TiSe (P63/mmc, #194); r2SCAN meta-GGA; volume: 17.2 Å3/atom [expt.: volume 17.06 Å³/atom (diffraction)]